As measured, Sc2O2S (hexagonal, P63/mmc) has a formation enthalpy of -1828 kJ/mol (298 K). We ran BLYP on Sc2O2S in Immm (remark: doubtful: it includes the strain energy of another functional's geometry) and found that its energy of formation is -3.2 eV per atom. We ran SG4 on Ga3IrCa in I4mm and found that its energy of formation is -0.5 eV per atom. We ran HSE06 on RuNbAs in F-43m and found that its calculated smallest direct gap is 2.520 eV. When Hg3Cd4S6Se in R3m is calculated with HSE06, the volume is 26 Å³ per atom. When MgCd5STe5 in P3m1 is calculated with PBEsol (remark: without LO-TO splitting), the top optical phonon is 277 cm⁻¹. In experiments on unstrained WC (P-6m2), the volume is 10.32 Å³/atom (diffraction). We ran PBEsol on hexagonal WC in P-6m2 (+1.5% biaxial strain in the (11-20) plane) and found that its volume is 11 Å³ per atom. We ran HSE06 on AlGaIn2P3Sb in Cm (biaxially strained by -2% in the (001) plane) and found that its calculated smallest direct gap is 0.851 eV, its energy relative to the unstrained cell is 6.798 meV/atom and its mean in-plane stress, positive in tension is -2.224 GPa. We ran optB86b-vdW on K4SiGeP4 in I222 and found that its calculated smallest direct gap is 1.474 eV. We ran r2SCAN on Al3InAsSb3 in R3m and found that its volume is 29 Å³ per atom. When ZnCdMg4O6 in C2/m is calculated with r2SCAN+D3(BJ)-ATM, the volume is 10 Å³ per atom. We ran HISS on SrAu2Ga in C2/m (on the lattice of SrCu2Ga) and found that its lowest optical phonon at the zone centre (negative if imaginary) is 76.06 cm⁻¹. We ran PET-OMat-S (machine-learned potential) on BaTiO3 in Amm2 (+0.75% shear strain between [001] and [010]) and found that its energy relative to the unstrained cell is 0.034 meV/atom and its shear stress is 0.092 GPa. When Cu4As in I4/m is calculated with SOGGA11, the density of states within about 0.2 eV of the Fermi level is 0.331 states/eV per atom, the shear modulus (Hill average) is 30.53 GPa, the Young's modulus (Hill average) is 85.13 GPa, the elastic constant C11 is 173.7 GPa, the elastic constant C12 is 114.8 GPa and the elastic constant C13 is 115.8 GPa. When CrTiN in P4/nmm is calculated with vdW-DF3-opt2, the calculated band gap is 0.0 eV. We ran rVV10 on W3VSe7Te in P3m1 and found that its elastic constant C13 is 14.09 GPa, its elastic constant C33 is 54.37 GPa, its elastic constant C44 is 13.42 GPa, its largest spin moment on one atom is 0.912 μB and its Poisson's ratio (Hill average) is 0.239. We ran PET-OMat-S (machine-learned potential) on Ge3SeTe2 in P3m1 (+1.2% biaxial strain in the (0001) plane) (remark: without LO-TO splitting) and found that its top optical phonon is 179 cm⁻¹. When Hf3Si4C7 in R3m (at the lattice parameters of Ti3Si4C7) is calculated with r2SCAN, the lowest optical phonon at the zone centre (negative if imaginary) is -53.21 cm⁻¹. When Al3CoRh2Ti3 in P-62m is calculated with r2SCAN+rVV10, the volume is 14 Å³ per atom. We ran r2SCAN+rVV10 on Pt3Cd in P4/mmm and found that its volume is 16 Å³ per atom. We ran MACE-MPA-0 (machine-learned potential) on AlNiRuTa in P4mm (remark: doubtful: it relaxed to a cell whose proportions differ from the given one's by over 8%) and found that its shear modulus (Hill average) is 76.37 GPa, its Young's modulus (Hill average) is 203.8 GPa, its elastic constant C11 is 292.1 GPa, its elastic constant C12 is 163.9 GPa, its elastic constant C13 is 168.4 GPa and its elastic constant C33 is 263.2 GPa. We ran PET-OMat-S (machine-learned potential) on Ti5VNiPd in Pmm2 (+3% biaxial strain in the (100) plane) and found that its energy relative to the unstrained cell is 17.75 meV/atom and its mean in-plane stress, positive in tension is 5.965 GPa. When Ga7NP3Bi3 in R3m is calculated with r2SCAN, the energy of formation is 0.0 eV per atom. When Pt3Ni in Pmmm is calculated with BLYP, the net moment is 0.3 μB per atom. We ran PBEsol on SnCo2Fe8Si in I4/mmm and found that its bulk modulus is 214 GPa.